W4Ti (space group R-3m) / PET-OMat-S (machine-learned potential) / volume: 16.1 Å³/atom
Cd3TeS2 (space group Cmc21), +2.4% uniaxial strain along [100] / Stillinger-Weber (force field) / volume: 27.9 Å³/atom
AlAsO4 (space group P3121), +1.6% uniaxial strain along [0001] / PET-OMat-S (machine-learned potential) / volume: 14.7 Å³/atom [observed: unstrained AlAsO4 (P3121): volume = 13.68 Å³/atom (diffraction)]
α-tin(II) oxide / PBE+D3(BJ) / volume: 17.5 Å³/atom [observed: volume = 18.13 Å³/atom (296 K, diffraction)]
MnP-type CrP (space group Pnma) / RPBE / volume: 12.4 Å³/atom [observed: volume = 12.47 Å³/atom (diffraction)]
BiSbO4 (space group I41/a) / PET-OMat-S (machine-learned potential) / volume: 14.0 Å³/atom [observed: BiSbO4 (C2/c): volume = 12.86 Å³/atom (293 K, diffraction)]
Mn₃O₄ (manganomanganic oxide) (space group #141), -1% (100) biaxial strain / SevenNet-0 (machine-learned potential) (remark: not the ground state) / volume: 11.8 Å³/atom [observed: unstrained Mn3O4 (I41/amd): volume = 11.21 Å³/atom (diffraction)]
AlB₃N₄ (space group #156) / PET-MAD-S 1.6 (machine-learned potential) / volume: 7.0 Å³/atom